compound, symmetry, case, functional, remark, result, experiment
PbDyBiS₄, "Pnma, No. 62", temperature: 300, Boltzmann equation in r²SCAN, -, "mean lattice thermal conductivity at 300 K by the Boltzmann equation in r2SCAN 0.74 W/(m K); lattice thermal conductivity in its worst direction at 300 K by the Boltzmann equation in r2SCAN 0.52 W/(m K); ratio of the best direction's lattice thermal conductivity to the worst's at 300 K by the Boltzmann equation in r2SCAN 2.20; mean width of the phonons, as a share of their frequency, in r2SCAN at 300 K 6.0 %; share of the lattice thermal conductivity that is tunnelling between modes in r2SCAN at 300 K 31 %", -
BaNbO₂N, "Pmc2₁, No. 26", -, r2SCAN meta-GGA, -, electronic permittivity 5.98, -
KCuHfSe₃, "Cmcm, No. 63", -, "an independent-particle absorption spectrum (r²SCAN+rVV10, shifted to HSE06's gap)", -, birefringence at 589 nm 0.760; refractive index at 589 nm 3.15; theoretical height of the onset of absorption above the band gap 0.08 eV, -
KSeCN, "P1̄, No. 2", -, r²SCAN+rVV10, -, theoretical band gap 4.3 eV, -
CsV₃O₆(SeO₃)₂, "P6₃, No. 173", -, r2SCAN meta-GGA, -, formation energy -2.0 eV/atom, -
SrCaH₂F₂, "P2₁/m, No. 11", -, optB86b-vdW, -, formation energy -2.3 eV/atom, -
Li₃NbO₄, "Fmm2, No. 42", -, r2SCAN meta-GGA, -, net magnetic moment 0.0 μB/atom, -
Ca₃Au₃BiAs₂, "P6̄2m, No. 189", -, r2SCAN meta-GGA, -, density 8.65 g/cm³; energy above competing phases 64 meV/atom; cohesive energy 3.60 eV/atom; states at Fermi level 0.18 per eV per atom, -
NiSeO₄, "Cmcm, No. 63", -, HSE06 hybrid DFT, -, theoretical band gap 4.4 eV, -
ordered Sn₀.₅Ge₀.₅S, "Pmc2₁, No. 26", -, "a calculation of effective masses (r²SCAN on HSE06's structure, without spin-orbit coupling)", -, mean hole mass 0.67 mₑ; density-of-states mass of the electrons 0.68 mₑ; electron mass in the lightest direction 0.36 mₑ; electron mass in the heaviest direction 0.62 mₑ; electrons' distance to the next band at their edge 0.60 eV; density-of-states mass of the holes 0.75 mₑ, -
PbZrO₃, "R3c, No. 161", -, DFT (PBEsol), -, volume 14 Å³/atom, "PbZrO3 (Pbam): volume = 14.27 Å³/atom (100 K, diffraction)"
DyPd₂Cd, "Fm3̄m, No. 225", -, "a learned potential, Reuss's bound at 300 K, on a structure that the potential relaxed and DFT didn't", -, Reuss bulk modulus at 300 K by a learned potential 105 GPa, -
Cs₂BaH₄, "P4₂/ncm, No. 138", -, DD-r²SCANH with spin-orbit coupling, -, excess of the least direct gap over the band gap by DD-r2SCANH 0.00 eV, -
ZrGeF₆, "R3, No. 146", -, r2SCAN meta-GGA, -, formation energy -3.2 eV/atom, -
AgHgAuS₂, "P1̄, No. 2", -, r²SCAN+rVV10, -, "frequency of the strongest Raman line 275 cm⁻¹; scattering efficiency of the strongest Raman line above 50 cm⁻¹ 7287.4 10⁻⁹ per cm and steradian; scattering efficiency of all the Raman lines above 50 cm⁻¹, longitudinal ones aside 13278.5 10⁻⁹ per cm and steradian; share of the strongest Raman line in the area of all above 50 cm⁻¹, longitudinal ones aside 55 %; highest vibration at Γ, without the longitudinal shift 349 cm⁻¹", -
CN, "Pnnm, No. 58", -, time-dependent LDA, -, main peak of electron energy loss by TDDFT 32.9 eV, -
K3Nb(O2)4, I-42m, -, DD-r²SCANH with spin-orbit coupling, -, excess of the least direct gap over the band gap by DD-r2SCANH 0.15 eV, -
LiBaPO₄, "P31c, No. 159", start: r²SCAN, G0W0 from r²SCAN, -, least direct gap by G0W0 from r2SCAN 7.52 eV; excess of the least direct gap over the band gap by G0W0 from r2SCAN 0.00 eV, -
InPS₄, "Pc, No. 7", -, r²SCAN+rVV10, -, "lowest optical vibration at Γ 59 cm⁻¹; highest vibration at Γ, with the longitudinal shift 586 cm⁻¹; mean frequency of the polar vibrations 117 cm⁻¹", -
BaHg₂Sn₂, "I4/mmm, No. 139", "wavelength: 800, thickness: 10", "PBEsol, for the best-conducting or the mean polarisation", above a zero of ε1 at 1.53 eV that is too damped to count, energy of the lowest plasmon for the best-conducting or the mean polarisation 9.50 eV, -
Ba₂NiPtO₆, "P3̄m1, No. 164", -, r²SCAN+rVV10, -, density 7.38 g/cm³; cohesive energy 5.15 eV/atom, -
AuGa₈, "I4/mmm, No. 139", -, r2SCAN meta-GGA, -, net magnetic moment 0.0 μB/atom, -
Tl₂Se, "P31m, No. 157", -, HSE06 hybrid DFT, -, theoretical band gap 1.2 eV, -
Sr(OH)2·H2O, Pmc21, -, HSE06 hybrid DFT, -, theoretical band gap 6.3 eV, -
KNi₂CoO₆, "Cmcm, No. 63", -, r²SCAN+U, -, mean lattice thermal conductivity with one isotope of each element at 300 K by the Boltzmann equation in r2SCAN+U 38.72 W/(m K), -
NiAs-type TiAs, -, -, anisotropic Eliashberg theory in PBEsol, -, superconducting temperature by anisotropic Eliashberg theory 0.2 K, -
Cd(SeCN)2, P21/c, -, HSE06 hybrid DFT, -, theoretical least direct gap 3.75 eV, -
Rb4Zr3Se14, C2/c, -, r²SCAN+rVV10, -, volume 31 Å³/atom, "volume = 29.84 Å³/atom (153 K, diffraction)"
B2 ScRh, Pm-3m, -, r2SCAN meta-GGA, -, volume 17 Å³/atom, volume = 16.45 Å³/atom (diffraction)
Zr₄Re₃, "P6/mmm, No. 191", -, r2SCAN meta-GGA, -, density 11.44 g/cm³; cohesive energy 6.78 eV/atom; states at Fermi level 0.74 per eV per atom, -
LiTi₂B₂H₂, "R3̄m, No. 166", "wavelength: 633, thickness: 10", DFT (PBEsol), -, least plasma energy over polarisations 2.79 eV; reflectance at 633 nm 48 %; plasmonic quality −ε1/ε2 at 633 nm 0.05; lightness L* 71; redness a* 5; yellowness b* 5, -
CsClF₂, "P6₃/mmc, No. 194", -, "HSE06, of the electrons alone, at long wavelengths", -, birefringence 0.194; refractive index 1.397, -